First-principles data

DFT (PBEsol) predicts that ordered MgS0.75Te0.25 in P3m1, no. 156 has a lattice parameter along the a axis of 4.156 Å, a lattice constant c of 13.31 Å, a density of 2.678 g/cm³, a mean nearest-neighbour (NN) spacing of 2.483 Å and a shortest interatomic distance d_min of 2.447 Å.
DFT-LDA gives an O substitutional on P in AsNbP in C2/m, no. 12 (1 of 12 replaced) a density of states N(E) averaged over approximately E_F ± 0.4 eV of 0.216 states/eV per atom.
RPBE predicts that the Heusler Co2FeIn(110) surface in Fm-3m, no. 225 (8.3 Å thin film) has a density of states N(E) averaged over approximately E_F ± 0.2 eV of 0.850 states/eV per atom, a spin polarisation of the electronic states near the Fermi level of -41.28 % and a maximum local spin moment of 2.810 μB.
DFT (PBEsol) gives a (001) surface slab of Sb2SnZn (t ≈ 14 Å, outermost Sb atoms replaced with P) a density of states N(E) averaged over approximately E_F ± 0.2 eV of 0.349 states/eV per atom.
DFT (PBEsol) gives the (010) surface of AgCuAl in Imm2 (6.3 Å film) a work function φ of 4.23 eV.
PET-OMAD-S (machine-learned potential) gives FeB-type SiTi a mean atomic volume of 14.5 A^3/atom.
DFT (PBEsol) gives the ordered Ga0.2Al0.8P(100) surface in I-4, no. 82 (17.3 Å thin film) a mean nearest-neighbour (NN) spacing of 2.335 Å, a film thickness t from the outermost nuclear positions of 16.47 Å and a shortest interatomic distance d_min of 2.276 Å.
r2SCAN meta-GGA predicts that neutral interstitial O in CaRh2 in Fd-3m, no. 227 (24 atoms/cell) has a largest displacement of a host atom of 0.321 Å.
PET-OMAD-S (machine-learned potential) predicts that the Au3CuSn4(100) surface in C2/m, no. 12 (10.8 Å thin film) has a surface energy per unit area of 0.95 J/m^2.
DFT (PBEsol) predicts that the CCr2Ga MAX phase(11-20) surface in P6_3/mmc, no. 194 (7.1 Å thin film) (remark: doubtful) has a work function φ of 4.29 eV.
r2SCAN+rVV10 gives the Bi2Se3(100) surface in Pnma, no. 62 (5.8 Å thin film) a calculated band-gap energy of 1.27 eV. Measurements on bulk Bi2Se3 (tetradymite, R-3m) find a band gap of 0.27 eV (298 K).
rSCAN predicts that the (001) surface of Au in Fm-3m (4.1 Å film) has a work function φ of 5.35 eV. In the lab, it shows a work function of 5.47 eV (fcc, single crystal, (001) face).
DFT-LDA gives the Si2TiW(010) surface in P-6m2, no. 187 (4.5 Å thin film) (remark: doubtful: it includes the strain energy of another functional's geometry) a surface energy per unit area of 2.46 J/m^2.
DFT-LDA gives the F6GeNaTl(110) surface in F-43m, no. 216 (11.7 Å thin film) an ionisation energy of 7.86 eV.
DFT (PBE) gives the (111) surface of L12 AuCu3 in Pm-3m (8.6 Å film) (remark: doubtful: it includes the strain energy of another functional's geometry) a surface energy per unit area of 1.30 J/m^2.
DFT-LDA gives KHF2 in I4/mcm an average electronic part of the relative permittivity of 2.027, a static refractive index n(0) averaged over directions of 1.424 and a birefringence (n_e − n_o) of -0.021. In experiments on it, the refractive index is 1.354 (single crystal, at 589 nm, in the basal plane).
DFT (PBE) predicts that ClCsI5RbSn in Imm2, no. 44 (remark: doubtful: the gap is so narrow that the bands may be inverted) has a hole effective mass (harmonic mean over directions) of 0.975 m_0.
r2SCAN meta-GGA predicts that a neutral O vacancy (site 1 of 3) in Sn3GeO8 in Immm (24-atom cell) has a calculated widest gap in the density of states around E_F of 1.370 eV and a calculated HOMO-LUMO energy gap ΔE_HL of 1.370 eV.
DFT (PBEsol) gives the (001) surface of Ta in Im-3m (13.1 Å film) a mean nearest-neighbour (NN) spacing of 2.783 Å, a film thickness t from the outermost nuclear positions of 11.17 Å and a shortest interatomic distance d_min of 2.734 Å.
DFT (PBE) gives the hexagonal FeGe(10-10) surface (15.8 Å thin film) a work function φ of 4.47 eV.
rev-vdW-DF2 gives a two-dimensional (2D) nanosheet of CrS4Ti in P2/m, no. 10 (2 ML) a total magnetic moment per atom of 0.35 μB per atom.
DFT-LDA gives ordered In0.6Ga0.2Al0.2P0.8As0.2 in Cm, no. 8 (remark: doubtful: it includes the strain energy of another functional's geometry) a mixing energy relative to Ga4AlP4As and In4AlP4As in the Cm structure of 6.903 meV per atom.
DFT (PBEsol) gives mullite-type Al4Bi2O9 a lattice parameter along the a axis of 7.693 Å, a lattice parameter b of 8.151 Å and a lattice constant c of 5.708 Å. Measurements on Al4Bi2O9 (Pbam) find a = 7.722, b = 8.112, c = 5.703 Å (diffraction, on the paper's own axes).
DFT (PBE) gives Ni7RuSi4 in C2/m, no. 12 (remark: doubtful: it includes the strain energy of another functional's geometry) a heat of formation of -0.47 eV/atom.